Crystal, Symmetry, System, Functional, Remark, Result, experiment
Tl3SbS3, R3m, -, r2SCAN+rVV10, the crystal is unstable, energy liberated on incorporation of O2 4.46 eV per molecule, -
CsNb3S6, P-62m, -, r2SCAN+rVV10, -, mass per unit volume 3.88 g/cm3; E_compound − E_competing phases -9 meV per atom; cohesive energy 5.37 eV per atom; DOS at the Fermi level 0.52 per eV per atom, -
Li2Dy3Mg4Ge5, R-3m, -, r2SCAN meta-GGA, -, mass per unit volume 5.23 g/cm3; DOS at the Fermi level 0.279 per eV per atom, -
Na6O9Se2, Fm-3m, -, r2SCAN meta-GGA, -, V/N 14.2 Å³ per atom, -
CuFe4O8Zn, Cm, -, r2SCAN+U, -, calculated minimum direct band gap 0.23 eV, -
RbNiWCl6, P-6m2, -, r2SCAN+U+rVV10, -, maximum local magnetic moment 1.82 μ_B; μ_0M_s 0.00 T; min(E_non-FM) − E_FM -77 meV per magnetic atom, -
Al2P4Sr3, C2/c, -, r2SCAN meta-GGA, -, V/N 24.9 Å³ per atom, -
CdHf2O6Sr, Pmc21, -, r2SCAN meta-GGA, -, magnetic moment per atom 0.00 Bohr magnetons per atom, -
In3Rb2Sb3Te, Cm, -, HSE06 hybrid DFT, -, calculated electronic band gap 1.11 eV, -
Sm3Mg2N5S2, P4/nmm, -, r2SCAN+rVV10, -, V/N 17.1 Å³ per atom, -
CsFeGeO4, Cc, -, r2SCAN meta-GGA, -, magnetic moment per atom 0.00 Bohr magnetons per atom, -
barium thorate, Pnma, -, HSE06 hybrid DFT, -, calculated electronic band gap 4.66 eV, -
Mo6O27Os2Rb2, R-3, -, r2SCAN+U, -, mass per unit volume 3.70 g/cm3; E_compound − E_competing phases 19 meV per atom, -
NaSe3Ti2, P-3m1, "double counting: fixed, kelvin: 600", "PBEsol+DMFT at 600 K with a fixed double counting, paramagnetic", -, energy gap from paramagnetic DMFT 0.0 eV; DFT+DMFT mass enhancement factor 2.0; γ per formula unit (DMFT) 36.3 mJ/(mol K²); maximum persistent local magnetic moment along one axis in the paramagnetic state (DMFT) 0.8 μ_B; maximum instantaneous local moment along a single axis (DMFT) 1.72 μ_B, -
LaWO3N, Cc, compare: mixture, RPBE, -, volume V from the Hammer–Hansen–Nørskov functional (RPBE) 15.10 Å³ per atom; RPBE enthalpy of formation ΔH_f at 0 K -2.180 eV per atom, -
Ca3PdBr4, P-3m1, -, optB86b-vdW, -, E_form -1.67 eV per atom, -
MgPd2Ag, I4/mmm, -, r2SCAN meta-GGA, -, modulus of elasticity in shear 38 GPa; elastic modulus 104 GPa, -
CuRbS3Zr, Cmmm, -, r2SCAN+rVV10, -, V/N 22.5 Å³ per atom, -
Fe3LiN, P4/mmm, -, r2SCAN meta-GGA, -, mass per unit volume 5.57 g/cm3; cohesive energy 4.09 eV per atom; DOS at the Fermi level 0.559 per eV per atom, -
RbF, Pm-3m, -, the RPA on the volume (on PBE's orbitals), -, equilibrium volume V_0 within the random phase approximation (RPA) 19.02 Å³ per atom, RbF (Fm-3m): volume = 22.43 Å³/atom (diffraction)
AsBeCsO4, Pna21, -, r2SCAN0, -, V/N 15.1 Å³ per atom, "volume = 15.20 Å³/atom (293 K, diffraction)"
Cl6FeW, R3, -, r2SCAN+U+rVV10, -, V/N 22.0 Å³ per atom, -
Be2Ta, P63/mmc, -, r2SCAN meta-GGA, -, E_form -0.22 eV per atom, -
Al2Cl8Hg3, P-1, -, r2SCAN+D4, -, V/N 27.2 Å³ per atom, Al2Cl8Hg3 (P21/c): volume = 28.89 Å³/atom (diffraction)
KPbLuF6, P31c, -, GGA-PBE, -, mass per unit volume 6.82 g/cm3; E_compound − E_competing phases 49 meV per atom; cohesive energy 4.83 eV per atom, -
Cu3I2O4Sr2, I4/mmm, -, r2SCAN+rVV10, -, mass per unit volume 5.24 g/cm3; E_compound − E_competing phases 27 meV per atom; cohesive energy 4.32 eV per atom, -
NaMg2MnO4, P4/mbm, -, GGA-PBE, -, maximum local magnetic moment 3.15 μ_B; μ_0M_s 0.57 T; spin polarization ratio at the Fermi energy (absolute value) 99 %; min(E_non-FM) − E_FM 19 meV per magnetic atom, -
Al2MnTe4, I-4, -, r2SCAN+rVV10, -, magnetic moment per atom 0.00 Bohr magnetons per atom, -
KLiNiO2, P4/nmm, -, r2SCAN meta-GGA, -, V/N 16.2 Å³ per atom, -
perovskite NaO3Os, -, transition: Néel, "r2SCAN linear response, Monte Carlo", -, T_N (linear response) 684 K, Néel temperature = 410 K (orthorhombic perovskite)
F6GaNaNi, R3, -, r2SCAN+U, -, E_form -2.73 eV per atom, -
Ba2H4Pd, P3m1, -, r2SCANh, -, magnetic moment per atom 0.00 Bohr magnetons per atom, -